[PBEsol] SnHg2SiAs4 [I-4, No. 82], -1% (001) biaxial strain: mean atomic volume = 25.7 Å³/atom
[SevenNet-0 (machine-learned potential)] NaScBi2O6 [R3]: mean atomic volume = 14.5 Å³/atom
[r2SCAN+SOC] W4ZrSc [F-43m, No. 216], -0.75% (111) biaxial strain: mean atomic volume = 18.2 Å³/atom
[LDA] L12 InPt3 [Pm-3m, No. 221]: mean atomic volume = 15.5 Å³/atom [expt.: volume = 15.86 Å³/atom (diffraction)]
[LDA] h-BN [P63/mmc], +1.5% uniaxial strain along [1-100]: mean atomic volume = 8.9 Å³/atom [expt.: unstrained BN (P63/mmc): volume = 9.04 Å³/atom (diffraction)]
[PBEsol] CuLaSb [P63/mmc, No. 194]: mean atomic volume = 23.8 Å³/atom
[r2SCAN] ordered Cs0.75Rb1.25Te [Pm, No. 6]: mean atomic volume = 49.6 Å³/atom
[r2SCAN0] ZnO [P63mc], +1% biaxial strain in the (11-20) plane: mean atomic volume = 11.7 Å³/atom
[SevenNet-l3i5 (machine-learned potential)] KRbCdFCl3 [Imm2]: mean atomic volume = 28.2 Å³/atom
[HSE06] chalcopyrite silver gallium selenide, +2.4% uniaxial deformation along [110]: mean atomic volume = 25.3 Å³/atom [expt.: unstrained AgGaSe2 (I-42d): volume = 24.42 Å³/atom (diffraction)]
[rVV10] AlAsGeSe [P3m1, No. 156]: mean atomic volume = 25.4 Å³/atom
[r2SCAN] NbNi8 [I4/mmm]: mean atomic volume = 11.2 Å³/atom
[r2SCAN] RhPdBi4 [P2/m, No. 10]: mean atomic volume = 24.9 Å³/atom
[PET-OMat-S (machine-learned potential)] Ga2AgPt2 [P-3m1, No. 164]: mean atomic volume = 17.8 Å³/atom
[PBEsol] RbCsGe2F6 [Pm, No. 6]: mean atomic volume = 21.0 Å³/atom
[PBEsol] La6As2PSb3 [C2/m]: mean atomic volume = 30.6 Å³/atom
[r2SCAN] Be7CdS5Se3 [P3m1, No. 156]: mean atomic volume = 16.7 Å³/atom
[PBEsol] Sb2SSe2 [Pnnm, No. 58]: mean atomic volume = 26.2 Å³/atom
[MS-PBEl] Mn3Nb2V [P4/mmm, No. 123]: mean atomic volume = 13.4 Å³/atom
[BEEF-vdW] CoNi3Si8 [Pm-3m], -0.75% uniaxial strain along [110]: mean atomic volume = 13.1 Å³/atom
[PBEsol] ZrPbAg2S2Se2 [C2, No. 5]: mean atomic volume = 24.2 Å³/atom
[WC] rock-salt BaTe [Fm-3m]: mean atomic volume = 41.8 Å³/atom [expt.: volume = 42.62 Å³/atom (diffraction)]
[r2SCAN] Sr3AsBr3 [Pm-3m, No. 221]: mean atomic volume = 35.0 Å³/atom
[HSE06] MoYRa2O6 [Fm-3m, No. 225]: mean atomic volume = 15.0 Å³/atom
[r2SCAN+D3(BJ)] SnInZn4Zr6 [I4/mmm, No. 139]: mean atomic volume = 19.2 Å³/atom
[HSE06] Pt2ScMgSr [I-4m2, No. 119]: mean atomic volume = 22.5 Å³/atom
[r2SCAN+D3(BJ)] Hg2PI2 [P-1, No. 2]: mean atomic volume = 32.8 Å³/atom
[PBEsol] ScIn2AlN4 [P2/m]: mean atomic volume = 11.2 Å³/atom
[PET-OMAD-S (machine-learned potential)] Hg2Pb3Se5 [R3m, No. 160]: mean atomic volume = 34.0 Å³/atom
[PET-OMat-S (machine-learned potential)] GeSi5 [I-4m2, No. 119], -1% uniaxial deformation along [110]: mean atomic volume = 20.8 Å³/atom
[HSE12s] Ba2Ag2Al [Immm]: mean atomic volume = 31.5 Å³/atom
[LDA] PtRu [P4/mmm, No. 123]: mean atomic volume = 13.9 Å³/atom